Computed values

DFT (PBEsol) predicts that CaF2-type NiSi<sub>2</sub> (uniaxial [001] strain of +3%, laterally clamped) (remark: without LO-TO splitting) has an ω<sub>max</sub>(Γ) of 321 cm-1.
DFT (PBEsol) predicts that TiZrVSi<sub>6</sub> (space group No. 3) has a volume per atom of 14.2 A^3/atom.
DFT-LDA predicts that a sheet of TaS2 has an electronic DOS in a window of about ±0.2 eV centered on the Fermi energy of 0.730 states/eV per atom.
DFT (PBE) gives MnFe<sub>2</sub>Pt<sub>9</sub> (space group No. 123) a density of 17.70 g cm⁻³, a nearest-neighbor distance averaged over all atoms of 2.756 Å, a lattice parameter a of 3.916 Å, a c lattice constant of 11.76 Å and a ⟨d⟩ from the Pt site to its 12 NNs of 2.770 Å.
DFT (PBEsol) predicts that a sheet of PtTe2 has a lowest optical-branch frequency at the BZ center (negative for an imaginary mode) of 131.9 cm-1.
AM05 predicts that TaNb<sub>3</sub>As<sub>2</sub>P<sub>2</sub> (space group No. 25) (under uniaxial strain of +1.2% in the [001] direction) has a volume per atom of 16.4 A^3/atom.
DFT (PBE) predicts that V<sub>5</sub>Ga<sub>2</sub>As (space group No. 55) has a volume per atom of 14.0 A^3/atom.
Measurements on unstrained YAlO3 (P63/mmc) find a volume of 12.34 Å³/atom (diffraction). DFT (PBE) gives YAlO<sub>3</sub> (space group No. 167) ((0001) in-plane biaxial strain of -1%) a volume per atom of 10.2 A^3/atom.
PW91 predicts that Ba<sub>3</sub>ZrSn<sub>2</sub>O<sub>9</sub> (space group No. 123) (remark: doubtful: it includes the strain energy of another functional's geometry) has a formation energy of -2.65 eV/atom.
DFT (PBEsol) gives TaNbAs<sub>2</sub> (space group No. 44) ((001) in-plane biaxial strain of -1%) a volume per atom of 17.0 A^3/atom.
DFT (PBE) gives Rb2LiMoF6 (space group Fm-3m) a maximum local spin moment of 1.662 Bohr magnetons.
DFT (PBE) gives HgSbSe<sub>2</sub> (space group No. 166) a volume per atom of 26.5 A^3/atom.
DFT (PBE) gives Sc<sub>3</sub>AlO<sub>6</sub> (space group No. 8) a density of 3.704 g cm⁻³, a nearest-neighbor distance averaged over all atoms of 1.979 Å, a lattice parameter a of 11.43 Å, a unit cell dimension b of 3.108 Å, a c lattice constant of 6.761 Å and a conventional unit cell angle β of 105.8 degrees.
PET-OMAD-S+D3(BJ) (machine-learned potential) predicts that MgGeNP (space group P3m1) (+1% uniaxial strain along [11-20]) has a volume per atom of 16.3 A^3/atom.
DFT (PBE) gives A15 Ta<sub>3</sub>Si (uniaxial [110] strain of +3%, laterally clamped) a nearest-neighbor distance averaged over all atoms of 2.655 Å, a shortest Ta–neighbor distance in the first coordination shell of 2.563 Å and a largest Ta–ligand distance in the first coordination shell of 3.227 Å.
EAM (force field) gives Mg<sub>7</sub>Ti (space group No. 187) a volume per atom of 21.7 A^3/atom.